DFT results

G0W0@r2SCAN run on BiSb3S6 [R3m, no. 160] finished: one-shot GW band gap = 0.87 eV
hybrid DFT (HSE06) run on InAlP2 [P-4m2, no. 115] finished: theoretical band gap = 2.3 eV; vs lab value: In0.5Al0.5P (zincblende random alloy, F-43m): smallest direct gap = 2.6 eV (film, low-temperature optical absorption)
DFT (r2SCAN) run on SiTe [R3m] finished: mass density = 5.10 g/cm3, energy above the convex hull of competing phases = 366 meV/atom, cohesive energy Ec = 3.20 eV per atom
DFT (r2SCAN) run on eta′-Cu6Sn5, (112) facet finished: r2SCAN molecular adsorption energy of CO2 = -0.09 eV
r2SCAN+rVV10 run on La3Sb2S [P-3m1, no. 164] finished: ΔHf = -1.8 eV per atom
hybrid DFT (HSE06) run on ErBi2O4Cl [P4/mmm, no. 123] (remark: 4f levels left out) finished: theoretical band gap = 2.5 eV
DFT (r2SCAN) run on FeCo6Al5 [Cmmm, no. 65], neutral vacant Co site (Vac_Co) finished: net magnetic moment of the vacancy supercell relative to the pristine supercell = 1.06 μB
DFT (r2SCAN) run on HoRhIn [P-62m] finished: cell volume per atom = 21 Å^3/atom; vs lab value: volume = 20.72 Å³/atom (diffraction)
DFT (LDA) run on MgIn2S4 [Imma, no. 74] finished: elastic shear modulus = 28 GPa, Young's modulus = 74 GPa
DFT-PBEsol run on Zr6Sb2N [C2/m] finished: mass density = 7.51 g/cm3, energy above the convex hull of competing phases = 37 meV/atom, DOS at the Fermi level = 0.56 per eV per atom
r2SCAN+rVV10 run on yavapaiite-type BaGe(PO4)2 finished: net magnetic moment μ = 0.0 μB/atom
r2SCAN+rVV10 run on γ-Ca2GeO4 finished: ΔHf = -2.8 eV per atom
DFT-PBEsol run on BaCaAg3 [Cmcm] finished: mass density = 6.10 g/cm3, energy above the convex hull of competing phases = 17 meV/atom, DOS at the Fermi level = 0.52 per eV per atom
derived from HSE06, and from the study of self-trapping (r2SCAN, with the carrier's self-interaction removed), with any spin-orbit correction run on YAG (Y3Al5O12) finished: theoretical energy gap, corrected for any spin-orbit coupling, minus the depth of the self-trapped hole (STH) state measured from the VBM = 4.18 eV
DFT (r2SCAN) run on CuNb4Te2Se6 [P63mc, no. 186] finished: site magnetic moment (max.) = 0.31 μB, Js = 0.00 T, magnitude of the spin polarization at the Fermi level = 0.00 %, energetic preference for ferromagnetism over the lowest-lying alternative ordering = -5 meV per magnetic atom
DFT (r2SCAN) run on Y5Ru2O12 [C2/m, no. 12] finished: elastic shear modulus = 74 GPa, Young's modulus = 195 GPa